## SnPtS2Se2 (Pm)
PBE+D3(BJ) results
unit-cell parameter a: 6.415 Å
lattice constant b: 3.709 Å
lattice parameter c: 10.81 Å

## Ge2BiSbS5 (R3m), neutral antisite Sb on the Bi sublattice, 36-atom supercell, elemental reference states
PET-OMat-S (machine-learned potential) results
remark: doubtful: it includes the strain energy of another functional's geometry
E_form: 0.12 eV

## Ba2ZrTaO6 (Fm-3m), neutral Ta vacancy, 40 atoms/cell
DFT-PBEsol results
mean outward relaxation of the nearest neighbours around the defect: 0.144 Å
maximum change in position of a host atom: 0.228 Å

## Y2AlSnGe2 (C2/m)
PET-MAD-S 1.6 (machine-learned potential) results
heat of formation: -0.66 eV atom⁻¹

## CaGa2Si2 (I4/mmm)
PBEsol+D3 results
remark: doubtful: it includes the strain energy of another functional's geometry
heat of formation: -0.22 eV atom⁻¹

## ordered PtGe0.5Si0.5 (010) surface (P21/m), 7.4 Å slab
DFT (LDA) results
N(E) within ~0.2 eV of EF: 0.418 states/eV per atom

## Fe2O3 (0001) surface (R-3c), 4.4 Å slab
DFT-PBEsol results
remark: doubtful
γ_surf: 1.19 J m⁻²
measured: Fe2O3 (haematite, R-3c): mean surface energy 1.357 J/m² (surface free energy in vacuo)

## Ti2CSi (100) surface (Pmn21), 8.9 Å slab
PW91 results
N(E) within ~0.2 eV of EF: 0.448 states/eV per atom

## Ge2BiSbTe5 (010) surface (Cm), 12.3 Å slab
PET-OMat-S (machine-learned potential) results
γ_surf: 0.06 J m⁻²

## BaGa2H2 (P-3m1), O-for-H substitution, site fraction 1/12
DFT-PBE results
unit-cell parameter a: 4.530 Å
lattice parameter c: 5.144 Å
mean distance between the dopant and the closest atom: 1.936 Å
ΔV_atom/V_atom: 3.122 %

## Mg2AlTaO6 (Fm-3m)
DFT-PBE results
density ρ: 5.265 g cm⁻³
mean nearest-neighbour distance: 2.035 Å
unit-cell parameter a: 7.633 Å
average bond length from Mg to its 12 closest atoms: 2.699 Å

## SnSb2Te4 (R-3m), two-dimensional (2D) nanosheet, layer number N = 1
HSEsol results
theoretical smallest valence-to-conduction band gap at the same k-point: 0.919 eV

## Ga2AlPAs2 (010) surface (Imm2), 6.0 Å slab
DFT-PBE results
mean nearest-neighbour distance: 2.424 Å
distance between the top and bottom atomic planes of the slab: 4.541 Å
shortest nearest-neighbor distance: 2.361 Å

## Ga3AlO6 (Cm)
hybrid DFT (HSE06) results
theoretical largest energy gap near the Fermi level: 4.251 eV
theoretical energy separation between the highest filled and lowest empty states: 4.251 eV
measured: Al0.5Ga1.5O3 (alloy, monoclinic beta, C2/m): band gap 5.15 eV (film, XPS energy loss onset)

## Hf4AgZnAlGa5 (P-1)
PET-OMAD-S (machine-learned potential) results
shear modulus (VRH average): 72.86 GPa
isotropic Young's modulus in the Voigt–Reuss–Hill (VRH) scheme: 181.6 GPa
highest zone-center phonon frequency of the computed cell: 381.6 cm^-1
mixing energy relative to Hf4AgZnAl6 and Hf4AgZnGa6 in the C2/m structure: -2.756 meV per atom

## Mg3H2Cl4 (I4/mmm), (100) surface, 10.9 Å film
PET-OMat-S (machine-learned potential) results
γ_surf: 0.14 J m⁻²

## Sc2PbSnO6 (R3), neutral Sc vacancy (site 2 of 2), 30-atom supercell, elemental reference states
MACE-MPA-0 (machine-learned potential) results
E_form: 9.28 eV

## Pt3PdSi4 (Pm), neutral Si vacancy (site 1 of 4), 32-atom cell
DFT-PBE results
mean outward relaxation of the nearest neighbours around the defect: 0.005 Å
maximum change in position of a host atom: 0.129 Å

## ordered Mg0.5Zn0.5O (010) surface (Pmc21), 11.2 Å slab
HSE06@PBE results
theoretical bandgap energy: 3.50 eV
measured: Mg0.5Zn0.5O (alloy, P63mc): band gap 4.5 eV (film)

## InAlO3 (R3c)
HSE06@PBE results
theoretical largest energy gap near the Fermi level: 4.230 eV
theoretical energy separation between the highest filled and lowest empty states: 4.230 eV

## MnP-type VS (100) surface, 11.7 Å slab
SevenNet-0 (machine-learned potential) results
γ_surf: 1.02 J m⁻²

## Al4P3N (P-43m)
hybrid DFT (HSE06) results
theoretical largest energy gap near the Fermi level: 1.333 eV
theoretical energy separation between the highest filled and lowest empty states: 1.333 eV

## Mg3SSeTe (11-20) surface (P3m1), 4.3 Å slab
DFT-PBE results
γ_surf: 0.30 J m⁻²

## orthorhombic PtSi (010) surface (Pnma), 9.1 Å slab
DFT-PBEsol results
E_vac − EF: 5.01 eV
measured: PtSi (Pnma): work function 5.4 eV (approximate mid-value of reported values)